Simulation summary

At the DFT (PBEsol) level, tetragonal Pd3Y2Zn [P4/mmm] (biaxial ε∥ = -1%, (001) plane) shows a volume per atom of 18.3 Å³/atom.
At the r2SCAN meta-GGA level, monoclinic C4Nb3ScY [Cm] (biaxial ε∥ = +1.2%, (001) plane) shows a volume per atom of 13.8 Å³/atom.
At the DFT (PBEsol) level, rhombohedral Al2CaSb2 [R-3m] shows a volume per atom of 28.0 Å³/atom.
At the BEEF-vdW level, rhombohedral ordered Cd0.6Zn0.4Se0.8Te0.2 [R3m] shows a volume per atom of 29.2 Å³/atom.
At the r2SCAN meta-GGA level, monoclinic Co4Rh3Ru [Cm] (remark: doubtful) shows a volume per atom of 12.7 Å³/atom.
Measurements on MgS (Fm-3m) find a volume of 17.61 Å³/atom (diffraction). At the rVV10 level, orthorhombic MgS (magnesium sulfide) [Cmcm] shows a volume per atom of 20.4 Å³/atom.
At the DFT (PBEsol) level, tetragonal ordered MgS0.25Se0.25Te0.5 [P-4m2] shows a volume per atom of 28.5 Å³/atom.
According to DFT (PBEsol), monoclinic BiO2Sr2Te3Y [Cm] has a volume per atom of 27.0 Å³/atom.